DFT results

With DFT (r2SCAN), we obtain for the (110) surface of Ra2SrPtO6 in Fm-3m (9.1 Å film) a specific surface energy of 1.04 J/m².
With HLE16, we obtain for ordered Hg0.25Cd0.75Te in Cm a conduction-band effective mass of 0.10 m₀.
With GW (G0W0@r²SCAN), we obtain for S substituting for Te (site 2 of 3) in Zn2SeTe in Cm (1 in 9) a computed largest E_g near the Fermi energy of 1.962 eV and a computed energy gap between occupied and unoccupied states of 1.962 eV. As measured, undoped ZnSe0.5Te0.5 (alloy, F-43m) has a band gap of 2.12 eV.
With hybrid DFT (HSE06), we obtain for the point defect Ag(Ti) in orthorhombic LaTiO3 (1 out of 8) (remark: doubtful: it includes the strain energy of another functional's geometry) a substitution energy E_sub of 3.42 eV.
With r²SCAN+D3(BJ)-ATM, we obtain for Te substituting for Br in Cs2LiIrBr6 in P-3m1 (1 in 18) a computed largest E_g near the Fermi energy of 0.924 eV and a computed energy gap between occupied and unoccupied states of 0.446 eV.
Calculations on Mo2Re2S5Te2Se in Pm with vdW-DF2 (remark: doubtful: it includes the strain energy of another functional's geometry) yield a formation energy referenced to the Pm phases of Mo2Re2S5Te3 and Mo2Re2S5Se3 of -5.522 meV/atom.
Calculations on the point defect Lu(Pt) in PtAg3 in Pm-3m (1 out of 8) with DFT (PBEsol) (remark: doubtful) yield a substitution energy E_sub of -0.89 eV.
Calculations on the (11-20) In4AlN3P2 surface in R3m (3.7 Å thick film) with DFT (r2SCAN) yield a specific surface energy of 0.41 J/m².
Calculations on Pd4Au3 in Immm with HISS yield a DOS near E_F (about ±0.2 eV) of 0.469 states/eV per atom.
With hybrid DFT (HSE06), we obtain for AgZnPS2O2 in C2 a hole effective mass (harmonic mean over directions) of 0.953 m₀ and a formation energy referenced to the I-4 phases of AgZnPO4 and AgZnPS4 of 11.71 meV/atom.
With DFT (r2SCAN), we obtain for the point defect V(B)[0] (site 1 of 2) in Ta4B3Sn in P63/mmc (48-atom cell, chemical potentials of the pure elements) a defect formation energy of 1.90 eV.
With hybrid DFT (HSE06), we obtain for Ga substituting for Ge in Sr3HfGe2O9 in P-3m1 (1 in 6) (remark: doubtful) a net spin magnetisation per cell of 0.250 Bohr magnetons and a maximum local spin moment of 0.016 Bohr magnetons.
Calculations on the point defect Cd(Ag) in AgP3O8 in C2/m (1 out of 4) with DFT (PBEsol) yield a substitution energy E_sub of 0.29 eV.
With DFT (r2SCAN), we obtain for the (110) surface of Mg4ZnGa in P4/mmm (9.2 Å film) an average nearest-neighbor distance ⟨d_NN⟩ of 2.837 angstrom, an extent of the slab's atomic coordinates along the surface normal of 7.230 angstrom and a minimum nearest-neighbour distance of 2.792 angstrom.
With DFT (PBEsol), we obtain for the (311) γ′-Ni3Al surface (4.2 Å thick film) a net magnetization of 0.16 μ_B/atom.
Calculations on the point defect V(Ta)[0] (site 4 of 4) in Hf3Ta4NbC8 in Cm (48-atom supercell) with hybrid DFT (HSE06) yield a DOS near E_F (about ±0.4 eV) of 0.218 states/eV per atom.
Calculations on Fe5Ni7 in C2/m with DFT (r2SCAN) yield a DOS near E_F (about ±0.4 eV) of 0.738 states/eV per atom, a spin polarization near E_F of -60.65 %, a Voigt–Reuss–Hill shear modulus of 64.95 GPa, a Hill Young's modulus E_H of 175.4 GPa, a maximum local spin moment of 3.034 Bohr magnetons and a ν_VRH of 0.350.
With DFT (r2SCAN), we obtain for the point defect Rh(Ti) in TiO2-II in Pbcn (1 out of 8) (remark: doubtful) a computed largest E_g near the Fermi energy of 1.193 eV. In experiments on TiO2 (Pbcn), the band gap is 3.18 eV (powder, nanostructure, valence-loss EELS and UV-VIS diffuse reflectance).
With HSE12s, we obtain for the (010) surface of TaW2Mo4 in Cm (6.3 Å film) a computed band gap of 0.00 eV.
With DFT (r2SCAN), we obtain for MoWIn2O8 in P-1 a density of 7.247 g cm⁻³, an average nearest-neighbor distance ⟨d_NN⟩ of 1.968 angstrom, a lattice constant a of 4.786 angstrom, a lattice constant b of 5.715 angstrom, a unit-cell edge length c of 5.722 angstrom and an average distance from W to its 6 nearest neighbors of 1.933 angstrom.
With r²SCAN+rVV10, we obtain for the point defect V(Mo)[0] in Ti4MoRu3 in P4/mmm (32-atom cell, chemical potentials of the pure elements) a defect formation energy of 2.00 eV.
With DD-RSH-CAM, we obtain for Nb substituting for Ge in post-perovskite MgGeO3 in Cmcm (1 in 6) a computed energy gap between occupied and unoccupied states of 3.346 eV, a net spin magnetisation per cell of 1 Bohr magnetons and a maximum local spin moment of 0.542 Bohr magnetons.
With DFT (PBEsol), we obtain for ZrCrB in P4/nmm an incompressibility of 201 GPa.
Calculations on the (001) TaNbGe surface in Pnma (8.4 Å thick film) with BEEF-vdW (remark: doubtful: it includes the strain energy of another functional's geometry) yield a specific surface energy of 2.26 J/m².
Calculations on Hf4CuP in P4/mcc with MACE-MPA-0 (machine-learned potential) yield a V/N of 18.5 Å3/atom.
Calculations on Rb9BaCu2Sb4 in Cm (two dopants in close proximity) with DFT-LDA (remark: doubtful) yield a net spin magnetisation per cell of 0.000 Bohr magnetons.
Calculations on H3SeBr in R3m with PBEsol+D3 (remark: doubtful: it relaxed to a cell whose proportions differ from the given one's by over 8%) yield a Voigt–Reuss–Hill shear modulus of 10.33 GPa, a Hill Young's modulus E_H of 27.15 GPa, an elastic tensor component C11 of 57.12 GPa, an elastic tensor component C12 of 19.84 GPa, an elastic tensor component C13 of 17.59 GPa and an elastic tensor component C33 of 21.90 GPa.
With hybrid DFT (HSE06), we obtain for the (100) ordered SrS0.2Se0.8 surface in I4/mmm (6.5 Å thick film) an electron affinity (EA) of 2.32 eV.
With PET-OMat-S+D3(BJ) (machine-learned potential), we obtain for Mg2Cd2HgSeTe4 in C2 a V/N of 32.6 Å3/atom.
Calculations on SmRu2Si2 in I4/mmm with DFT (r2SCAN) yield a net magnetization of 1.15 μ_B/atom.
With DFT (r2SCAN), we obtain for the (100) Pd4Au5 surface in I4/mmm (17.0 Å thick film) a specific surface energy of 1.55 J/m².
With DFT (PBEsol), we obtain for the (010) FePd5 surface in Cmmm (11.4 Å thick film) an average nearest-neighbor distance ⟨d_NN⟩ of 2.652 angstrom, an extent of the slab's atomic coordinates along the surface normal of 9.393 angstrom and a minimum nearest-neighbour distance of 2.623 angstrom.